First-principles data

Formula, Symmetry, Case, Method, Remark, Result, expt.
Zn4S2SeTe, R3m, -, DFT (PBE), -, E_f -0.64 eV atom⁻¹, -
ordered InSe0.75S0.25, No. 221, "ε_[111] = +1.5%, uniaxial", DFT (PBEsol), -, theoretical electronic band gap 0.00 eV, -
InGa2AlSb4, Pmm2, at 6 GPa, DFT (PBEsol), -, lowest q = 0 optical phonon frequency ν_opt (minus sign if imaginary) 18.08 1/cm, -
ordered Mg0.6Cd0.4O, No. 71, "+3% biaxial strain parallel to (001), zero out-of-plane strain", DFT (PBE), -, hole effective mass mh* harmonically averaged over directions 1.671 m_0, -
face-centered cubic platinum, -, -, DFT (PBEsol), -, K0 290 GPa, "bulk modulus 276 GPa (fcc, 298 K, annealed)"
rock salt nickel oxide, -, -, LDA (VWN), not the ground state, "near-Fermi-level density of states (DOS, window half-width ≈ 0.2 eV) 0.995 states/eV per atom; Fermi-surface average of vF 3.992 10⁵ m/s; maximum local spin moment 0.000 Bohr magnetons", "ordered moment 1.77 μB (rocksalt (cubic), antiferromagnetic, for Ni)"
ordered W0.5Mo0.5Te2, -, isolated sheet, DFT (PBEsol), doubtful, electron effective mass m* 0.47 m_0, -
rock salt tin monophosphide, No. 225, -, DFT (r2SCAN), -, D_calc 5.798 g/cm^3; average nearest-neighbour interatomic distance 2.778 angstrom; a 5.556 angstrom; ⟨d⟩ from the P site to its 6 NNs 2.778 angstrom, "density 5.86 g/cm³ (NaCl type, high-pressure phase quenched to ambient, powder X-ray diffraction), a = 5.536 Å (NaCl type)"